Calculated properties

When CdSnSCl2 (Cmcm) is calculated with evGW0@r2SCAN, the calculated band gap is 3.94 eV. Experimentally, CdSnSCl2 (orthorhombic) has a band gap of 2.87 eV.

We ran hybrid DFT (HSE06) on A15 W and found that its calculated band gap is 0.00 eV. As measured, it has a band gap of 0 eV (β, a metal, no gap).

When a film with its surfaces parallel to the (001) planes of GaBr<sub>2</sub> (ca. 10 Å thick) is calculated with HSEsol, the calculated band gap is 3.91 eV.

We ran HSE12s on the (11-20) face of PdNiSn<sub>2</sub> (P-3m1) (film thickness 8.0 Å) and found that its calculated band gap is 0.00 eV.

We ran r2SCAN+SOC on the (110) surface of Hf2Zn2Ga (Cmmm) (4.0 Å film) and found that its calculated band gap is 0.00 eV.

When BaSrMgH<sub>6</sub> (P3m1) is calculated with hybrid DFT (HSE06), the calculated band gap is 3.83 eV.

When FeRhPd (P4/nmm) is calculated with HSE12, the calculated band gap is 0.00 eV.

When ordered GaP<sub>0.5</sub>Sb<sub>0.5</sub> (Pmn2<sub>1</sub>) is calculated with hybrid DFT (HSE06), the calculated band gap is 0.60 eV.

When the (010) face of Ag<sub>2</sub>MnCr<sub>2</sub>S<sub>6</sub> (C2/m) (film thickness 5.1 Å) is calculated with hybrid DFT (HSE06), the calculated band gap is 1.01 eV.

We ran hybrid DFT (HSE06) on CaTlSCl (R3m) and found that its calculated band gap is 3.28 eV.

We ran hybrid DFT (HSE06) on Ca<sub>2</sub>CuNiSi<sub>4</sub> (Imm2) and found that its calculated band gap is 0.00 eV.

When the (100) face of TaSn<sub>2</sub> (Fddd) (film thickness 4.2 Å) is calculated with hybrid DFT (HSE06), the calculated band gap is 0.00 eV.

We ran DFT (LDA) on the (001) face of YZn<sub>3</sub> (Pnma) (film thickness 5.0 Å) and found that its calculated band gap is 0.00 eV.

When the (11-20) face of FrZnBi (P-6m2) (film thickness 7.0 Å) is calculated with hybrid DFT (HSE06), the calculated band gap is 1.15 eV.

We ran DFT (r2SCAN) on the (100) surface of Zn5STe4 (Imm2) (6.3 Å film) and found that its calculated band gap is 2.07 eV.

We ran GAM on a film with its surfaces parallel to the (010) planes of Ca<sub>3</sub>YZr<sub>2</sub>N<sub>6</sub> (~10 Å thick ({11-20} of the parent hexagonal lattice), outermost Ca replaced by Cd) and found that its calculated band gap is 0.00 eV.

We ran DFT (r2SCAN) on monoclinic Li<sub>2</sub>ZrO<sub>3</sub> (C2/c) and found that its calculated band gap is 4.44 eV. Experiment gives it a smallest direct gap of 5.5 eV (powder, UV-vis diffuse reflectance).

We ran hybrid DFT (HSE06) on the (100) face of Fe<sub>7</sub>Ni<sub>3</sub> (C2/m) (film thickness 12.6 Å) and found that its calculated band gap is 0.00 eV.

We ran DFT-PBEsol on ordered CoSi<sub>0.75</sub>Ge<sub>0.25</sub> (Cm) and found that its calculated band gap is 0.00 eV.

When GaAl<sub>3</sub>SbPAs<sub>2</sub> (Amm2) is calculated with hybrid DFT (HSE06), the calculated band gap is 1.31 eV.

When the (11-20) face of GaAl<sub>3</sub>As<sub>3</sub>Sb (P3m1) (film thickness 4.1 Å) is calculated with MS-PBEl, the calculated band gap is 2.00 eV.

When ordered Hg<sub>0.5</sub>Zn<sub>0.5</sub>Te (I-42d) is calculated with r2SCAN0, the calculated band gap is 1.85 eV.

We ran hybrid DFT (HSE06) on the (100) surface of PdGaAl (I4mm) (5.0 Å film) and found that its calculated band gap is 0.00 eV.

When Pt<sub>3</sub>O<sub>4</sub> (Pm-3n) is calculated with HSE03, the calculated band gap is 0.00 eV.

When the (11-20) surface of Sr2YSbO6 (R-3) (5.9 Å film) is calculated with hybrid DFT (HSE06), the calculated band gap is 3.96 eV.

When Ta<sub>4</sub>NbSe<sub>4</sub> (I4/m) is calculated with PBEsol+DMFT, the calculated band gap is 0.00 eV.

When the (001) surface of Ba5Bi2O2 (C2/m) (15.5 Å film) is calculated with HSE12, the calculated band gap is 1.34 eV.

When the (001) surface of MgYRh (Pnma) (12.7 Å film) is calculated with hybrid DFT (HSE06), the calculated band gap is 0.00 eV.

We ran DFT (r2SCAN) on the (110) surface of Ga3PAs2 (Cmc21) (11.6 Å film) and found that its calculated band gap is 1.56 eV.

We ran hybrid DFT (HSE06) on the (11-20) face of MgHg<sub>2</sub>ZnTe<sub>4</sub> (R3m) (film thickness 6.8 Å) and found that its calculated band gap is 1.98 eV.

We ran hybrid DFT (HSE06) on the (100) face of CdZn<sub>4</sub>SSe<sub>4</sub> (I-4m2) (film thickness 8.0 Å) and found that its calculated band gap is 2.62 eV.

We ran hybrid DFT (HSE06) on the (11-20) face of BaNi<sub>3</sub> (R-3m) (film thickness 4.1 Å) and found that its calculated band gap is 0.00 eV.